Calculated properties

Ag₂In₃Y₂ [C2/m]
functional: PET-OMat-S (machine-learned potential)
lowest optical phonon at the zone centre (negative if imaginary): 55.83 cm⁻¹

CuNi₄SbSn₂ [I4/mmm]
functional: SOGGA11
volume: 18 Å³ per atom

AlLaZr₂ [Cmcm]
functional: r2SCAN
volume: 26 Å³ per atom

PuS [P63/mmc], started as NiAs type
functional: LDA
net moment: 2.8 μB per atom

Ga₅N₃P₂ [R3m]
functional: PBEsol
energy of formation: -0.3 eV per atom

SSe₂Te₃Zn₆ [Pm], (001) plane strained biaxially by +1.5%
functional: PBEsol
lattice constant a: 7.212 Å
lattice constant b: 4.177 Å
lattice constant c: 9.947 Å
density: 5.348 g/cm³
mean distance to the nearest neighbour: 2.464 Å
shortest distance from Te to its first shell of neighbours: 2.593 Å

CoFe₆Mn [P4/mmm], -1.5% axial strain in the [001] direction
functional: SevenNet-l3i5 (machine-learned potential)
volume: 11 Å³ per atom

CaF2 [Fm-3m], +3% biaxial strain in the (110) plane, other dimensions held
functional: AM05
calculated smallest direct gap: 7.181 eV
measured: unstrained CaF2 (Fm-3m): smallest direct gap 12.1 eV (far-UV reflectance)